Simulation summary

SOGGA predicts that MgAgHg2Te4 [Ama2] has a ΔH_f of -0.18 eV per atom.

DFT-HSE06 predicts that RbNa2Bi [Pmmn] (remark: doubtful: it includes the strain energy of another functional's geometry) has a ΔE relative to Fm-3m of -9.14 meV per atom.

QSGW predicts that cinnabar (mercury sulfide) [P3221] has a calculated bandgap of 3.06 eV. In experiments on it, the band gap is 2.1 eV (red HgS).

DFT-PBEsol gives Rb2CdPb [Cmcm] (lattice fixed to that of Cs2CdPb) a VRH shear modulus G of 4.56 GPa, a VRH-averaged elastic modulus E of 11.41 GPa, a Poisson's ratio (Voigt–Reuss–Hill average) of 0.252, a polycrystalline P-wave velocity of 1.750 km s⁻¹, a polycrystalline transverse sound velocity of 1.008 km s⁻¹ and a Debye temperature from elastic constants of 93.40 K.

DFT-r2SCAN gives Ta2WSiC4 [P3m1] (+0.75% (0001) biaxial strain) a length of lattice vector a of 3.278 angstrom, a c-axis lattice parameter of 11.17 angstrom, a mass per unit volume of 9.936 g/cm^3, an average nearest-neighbour interatomic distance of 1.983 angstrom, a min. Si–1NN distance of 1.908 angstrom and a longest center-to-vertex distance in the Si coordination polyhedron of 1.974 angstrom.

DFT-HSE06 predicts that AuRhSe2 [P63/mmc] (sheared by +2.25% between the [0001] and [11-20] axes) has an average nearest-neighbour interatomic distance of 2.435 angstrom, a min. Au–1NN distance of 2.422 angstrom and a longest center-to-vertex distance in the Au coordination polyhedron of 2.422 angstrom.

r2SCAN+SOC predicts that MnC18N5H16O4 [P-1] (uniaxial strain ε = +4.5% along [001]) has a calculated bandgap of 1.33 eV.

DFT-HSE06 gives ordered Hg0.6Zn0.4Te [R-3m] (remark: doubtful: the k-mesh, or the interpolation on it, may be too coarse) a density of states within about 0.2 eV of the Fermi energy of 0.390 states/eV per atom.

MACE-MPA-0 (machine-learned potential) predicts that dichromium nitride (Cr2N) [P42/mnm] has a ΔH_f of -0.42 eV per atom. In experiments on Cr2N (hexagonal, P-31m), the formation enthalpy is -25.2 kcal/mol.

HSE06+D3(BJ) predicts that C7H13ClN2O5 [P21/c] (+3.6% shear strain between [001] and [010]) has an average electron effective mass of 3.72 m_e.

DFT-PBEsol gives ZrRuSi [P-62m] a volume of 15.6 Å³ per atom. In experiments on it, the volume is 15.78 Å³/atom (diffraction).

DFT-HSE06 gives Tl3WO3F3 [R3] a calculated bandgap of 4.61 eV.

DFT-HSE06 gives Ba6SSe3Te2 [C2/m] (-2.4% (100) biaxial strain) a longest center-to-vertex distance in the Ba coordination polyhedron of 3.487 angstrom and a strain perpendicular to the (100) plane of 0.838 %.

WC predicts that Li3Ge [Fm-3m] has a ΔH_f of -0.33 eV per atom.

TASK predicts that Cu2Sb-type manganese aluminum germanide [P4/nmm] (uniaxial strain ε = +1% along [100]) has a total magnetic moment per atom of 0.99 μB per atom. In the lab, unstrained MnAlGe (Cu2Sb type, P4/nmm) shows a saturation moment per atom of 0.567 μB.

rev-vdW-DF2 predicts that MgAg2C2O6 [P-3] has a calculated minimum vertical band gap of 2.454 eV.